First-principles data

Experiment gives Bi4Si3O12 (I-43d) an optical gap of 4.35 eV (single crystal, transmission cut-off wavelength). Calculations on eulytine (bismuth orthosilicate) with B3LYP yield a calculated band gap of 5.65 eV.
In the lab, Ba2YTaO6 (Fm-3m) shows a band gap of 4.6 eV (powder, diffuse reflectance). Calculations on cubic barium yttrium tantalate with HSEsol yield a calculated band gap of 4.97 eV.